Na4GeO4 (P-1) | r2SCAN | computed band gap E_g 3.58 eV
chalcopyrite copper gallium diselenide | HSE06 | computed smallest valence-to-conduction band separation at the same k-point 1.41 eV; vs expt.: band gap = 1.72 eV (chalcopyrite)
Ce-Pd-Sn compound CePd₂Sn₃ (No. 57) | r2SCAN | mass density 8.65 g cm⁻³ | energy above the convex hull of competing phases -1 meV atom⁻¹ | atomization energy per atom 4.35 eV atom⁻¹ | density of states at the Fermi level 0.41 per eV per atom
Cl₂LiO₄Sb₃ (No. 38) | r2SCAN+rVV10 | V/N 16.2 Å^3/atom
AsO₅P (No. 19) | r2SCAN | V/N 11.3 Å^3/atom; vs expt.: volume = 11.14 Å³/atom (diffraction)
(100)-oriented β-silver gallium oxide surface | r2SCAN | surface energy per unit area 0.99 J/m²
Ag₂CdGeO₄ (No. 82) | derived from r2SCAN and from the RPA on formation and cohesion (on r2SCAN's orbitals) | formation energy difference (RPA − DFT) -0.013 eV atom⁻¹
ScV3O9 (C2/c) | r2SCAN+U | shear modulus 24 GPa | E-modulus 57 GPa
Sr₄Zr₃O₁₀ (strontium zirconium oxide) (No. 139) | the RPA on the bulk modulus (on r2SCAN's orbitals) | random phase approximation (RPA) bulk modulus B 151.9 GPa
As₃Rh₄Si (No. 6) | r2SCAN | V/N 15.1 Å^3/atom
Y-Pd compound Y₃Pd (No. 62), (010) face | r2SCAN | surface energy per unit area 1.10 J/m²
CsLi₂Sb (cesium lithium antimonide) (No. 59) | HSE06 | computed band gap E_g 1.45 eV